RPA@r²SCAN gives NbPt3 [Pm-3m] a formation energy of -0.56 eV per atom.
HSE06 hybrid DFT gives gamma′-Co3Ta (+0.75% biaxial strain in the (001) plane) a volume of 11.6 Å³ per atom. Experiment gives unstrained Co3Ta (Pm-3m) a volume of 12.36 Å³/atom (diffraction).
r²SCANh gives ordered CaS0.5Te0.5 [R3m] a calculated band gap of 3.29 eV.
DFT-LDA predicts that TlNaSeS2 [Cc] (remark: doubtful: it includes the strain energy of another functional's geometry) has a formation energy of -0.45 eV per atom.
r2SCAN meta-GGA gives RuMoTi2 [P4/mmm] a volume of 15.0 Å³ per atom.
DFT (PBEsol) predicts that Al2CoTi [P4/mmm] has a density of states within about 0.2 eV of the Fermi level of 0.849 states/eV per atom, a mean Fermi velocity of 3.142 10⁵ m/s, a spin polarisation near the Fermi level of -1.15 %, a shear modulus (Hill average) of 79.75 GPa, a Young's modulus (Hill average) of 201.2 GPa and an elastic constant C11 of 201.8 GPa.
PET-OMat-S (machine-learned potential) predicts that ZrMoN [P4/nmm] (+0.5% uniaxial strain along [110]) has a volume of 13.6 Å³ per atom.
r²SCAN+D4 predicts that CuMg4Si [I422] has a volume of 18.2 Å³ per atom.
r2SCAN meta-GGA predicts that CdTlNaS2 [C2/m] has a lowest optical phonon at the zone centre (negative if imaginary) of 31.61 cm⁻¹, a mean electronic relative permittivity of 5.651 and a long-wavelength refractive index (mean over directions) of 2.377.
N12-SX predicts that Ba5V4O15 [P-3m1] (on the lattice of Ba5Nb4O15) has a calculated band gap of 2.60 eV.
PBEsol+SOC predicts that AlV3O6 [R3] (remark: not the ground state) has a magnetic moment of 0.60 μB per atom.
MACE-MPA-0 (machine-learned potential) gives Ta3VMo2 [P4/mmm] a bulk modulus of 236 GPa.